GGA-PBEsol run on Lu₄MgHgS₈ [F4̄3m] finished: density = 6.024 g cm⁻³, avg. NN distance rNN = 2.546 Å, lattice parameter a = 10.92 Å, average distance d_avg from Hg to the 4 nearest atoms = 2.533 Å, average distance d_avg from Mg to the 4 nearest atoms = 2.480 Å
GGA-PBEsol run on zinc-blende mercury(II) telluride finished: density = 7.892 g cm⁻³, avg. NN distance rNN = 2.820 Å, average distance d_avg from Hg to the 4 nearest atoms = 2.820 Å [experiment: density 8.07 g/cm³ (coloradoite, natural mineral)]
GGA-PBEsol run on Sn₅PbS₄Se₂ [Amm2] finished: density = 6.041 g cm⁻³, avg. NN distance rNN = 2.859 Å, lattice parameter a = 5.849 Å, b lattice parameter = 5.852 Å, c-axis lattice parameter = 17.46 Å, average distance d_avg from Pb to the 6 nearest atoms = 2.942 Å
DFT-LDA run on ordered Pd₃Zn₀.₅Hg₀.₅ [P6̄m2] finished: density = 12.87 g cm⁻³, avg. NN distance rNN = 2.713 Å, lattice parameter a = 5.470 Å, c-axis lattice parameter = 4.506 Å, average distance d_avg from Zn to the 12 nearest atoms = 2.739 Å, average distance d_avg from Hg to the 12 nearest atoms = 2.749 Å
GGA-PBEsol run on HfSnO₄ [I4₁/amd] finished: density = 7.785 g cm⁻³, avg. NN distance rNN = 1.967 Å, lattice parameter a = 6.734 Å, c-axis lattice parameter = 6.795 Å, average distance d_avg from Sn to the 4 nearest atoms = 1.942 Å
r2SCAN meta-GGA run on ZrSnO₄ [I4₁/a] finished: density = 6.616 g cm⁻³, avg. NN distance rNN = 2.006 Å, lattice parameter a = 5.088 Å, c-axis lattice parameter = 10.63 Å, average distance d_avg from Zr to the 4 nearest atoms = 2.134 Å, average distance d_avg from Sn to the 4 nearest atoms = 1.981 Å
PBE+D3(BJ) run on ordered Zr₀.₇₅Ti₀.₂₅Te₂ [P2/m] finished: density = 6.798 g cm⁻³, avg. NN distance rNN = 2.834 Å, lattice parameter a = 6.646 Å, b lattice parameter = 3.823 Å, c-axis lattice parameter = 12.91 Å, conventional-cell β = 90.23 °
r2SCAN meta-GGA run on tetragonal thallium monosulfide [I4/mcm] finished: density = 7.337 g cm⁻³, avg. NN distance rNN = 2.778 Å, lattice parameter a = 7.876 Å, c-axis lattice parameter = 6.901 Å, average distance d_avg from S to the 2 nearest atoms = 2.574 Å [experiment: density 7.61 g/cm³ (tetragonal), a = 7.79, c = 6.79 Å (powder X-ray diffraction at room temperature)]
GGA-PBE run on Al₃As₂P [Cmc2₁] finished: density = 3.209 g cm⁻³, avg. NN distance rNN = 2.417 Å, lattice parameter a = 11.97 Å, b lattice parameter = 6.909 Å, c-axis lattice parameter = 6.552 Å, average distance d_avg from P to the 4 nearest atoms = 2.392 Å
r2SCAN meta-GGA run on Au₈PbGe₃ [P4̄m2] finished: density = 13.51 g cm⁻³, average distance d_avg from Pb to the 16 nearest atoms = 3.416 Å, average distance d_avg from Ge to the 16 nearest atoms = 3.327 Å
GGA-PBE run on NiPtCo2Al8 [P422] finished: density = 5.516 g cm⁻³, avg. NN distance rNN = 2.468 Å, lattice parameter a = 5.853 Å, c-axis lattice parameter = 5.163 Å, average distance d_avg from Pt to the 10 nearest atoms = 2.564 Å, average distance d_avg from Ni to the 10 nearest atoms = 2.476 Å
r2SCAN meta-GGA run on Zn₂Sn₂AsP₃ [C2] finished: density = 4.788 g cm⁻³, avg. NN distance rNN = 2.425 Å, lattice parameter a = 12.78 Å, b lattice parameter = 5.697 Å, c-axis lattice parameter = 5.708 Å, conventional-cell β = 116.5 °